Calculated properties

According to r²SCAN+rVV10, tetragonal Na4BaN2 (I4_1/amd) (at 6 GPa) has a calculated band gap of 0.00 eV.
According to SevenNet-l3i5 (machine-learned potential), Li3AuH4O4 (Cm) has a cell volume per atom of 9.5 A^3/atom.
At the PET-MAD-S 1.6+D3(BJ) (machine-learned potential) level, trigonal In5Ga3Se6S2 (P3m1) shows a bulk modulus of 32 GPa.
According to DFT-PBEsol, rhombohedral CuAsC2O6 (R-3) has a ΔE_f of -1.05 eV/atom.
According to DFT-PBEsol, trigonal Co2Cu (P-3m1) has a cell volume per atom of 10.7 A^3/atom.
According to HSE06@PBE, tetragonal Ag2TaNbO6 (P4/m) has a calculated band gap of 3.30 eV.
According to DFT (r2SCAN), orthorhombic MgGeP2 (magnesium germanium phosphide) (Pna2_1) has a harmonic mean of the directional hole effective masses of 0.381 m₀.
At the PET-OMat-S (machine-learned potential) level, ZrTaCSi (R3m) shows a Hill shear modulus of 34.65 GPa, an E_VRH of 97.21 GPa, a C11 of 250.5 GPa, a C12 of 118.2 GPa, a C13 of 123.4 GPa and a C33 of 268.0 GPa.
According to PET-MAD-S 1.6 (machine-learned potential), monoclinic TaMoN2 (C2/m) has a Hill shear modulus of 169.3 GPa and an E_VRH of 421.9 GPa.
Experiment gives Si (Fd-3m) a volume of 20.02 Å³/atom (300 K, diffraction). At the DFT (LDA) level, diamond cubic silicon (Fd-3m) shows a cell volume per atom of 19.9 A^3/atom.
At the DFT (LDA) level, monoclinic Hf2Ti2NbN5 (Cm) shows a DOS within ~0.2 eV of E_F of 0.305 states/eV per atom.
At the DFT-PBE level, cubic CsPbCl3 (cesium lead chloride) (Pm-3m) (on the lattice of CsHgCl3) shows an average nearest-neighbor distance of 2.925 Å and a mean Pb-site bond distance (CN = 6) of 2.701 Å.
At the DFT-PBE level, WMo3Se5Te3 (P3m1) (remark: doubtful: the gap is so narrow that the bands may be inverted) shows an effective mass of electrons of 0.75 m₀.
Experimentally, Mg0.5Zn0.5O (alloy) has a band gap of 4.5 eV (film). At the DFT-PBEsol level, trigonal ordered Mg0.5Zn0.5O (P3m1) (+3% biaxial strain in the (0001) plane) shows a calculated band gap of 1.68 eV.
According to PBE+U, orthorhombic NdMnO3 (neodymium manganite) (Pnma) has a ΔE_f of -2.97 eV/atom.
According to PBE+D3, AlInO3 (R3c) (-4.5% uniaxial strain along [11-20], other dimensions held) has a calculated min. direct gap of 2.848 eV.
According to optB88-vdW, InGa2AlSe6 (R3) (remark: doubtful) has a DOS within ~0.2 eV of E_F of 0.013 states/eV per atom.
According to PET-OMat-S (machine-learned potential), rhombohedral ordered Ga0.6Al0.4As (R3m) has a cell volume per atom of 23.7 A^3/atom.
According to DFT-PBEsol, IrNiSi4 (R-3m) (at 2 GPa) has a cell volume per atom of 14.0 A^3/atom.
According to DFT-PBEsol, Nb3MoO8 (C222) (-0.75% uniaxial strain along [001]) has a longest O–neighbour distance in the first coordination sphere of 2.171 Å and an average transverse strain of 0.265 %.
According to DFT-PBE, monoclinic ordered NbAs0.25P0.75 (C2) (-1.2% uniaxial strain along [010]) has an a-axis length of 4.794 Å, a b lattice parameter of 11.37 Å, a c-axis lattice parameter of 4.794 Å, a crystal density of 6.859 g/cc, an average nearest-neighbor distance of 2.544 Å and a shortest P–neighbor distance in the first coordination shell of 2.524 Å.
At the DFT-PBEsol level, trigonal TiAl5 (P-3m1) shows a DOS within ~0.4 eV of E_F of 0.536 states/eV per atom.
According to PBE+D3(BJ), 3R-MoSSe (R3m) has an a-axis length of 3.215 Å, a c-axis lattice parameter of 18.37 Å, a crystal density of 6.271 g/cc and an average nearest-neighbor distance of 2.443 Å.
According to rev-vdW-DF2, orthorhombic Ni2OSI2 (Pmm2) (on the lattice of Ni2OSBr2) has an average nearest-neighbor distance of 2.243 Å and a mean I-site bond distance (CN = 2) of 2.516 Å.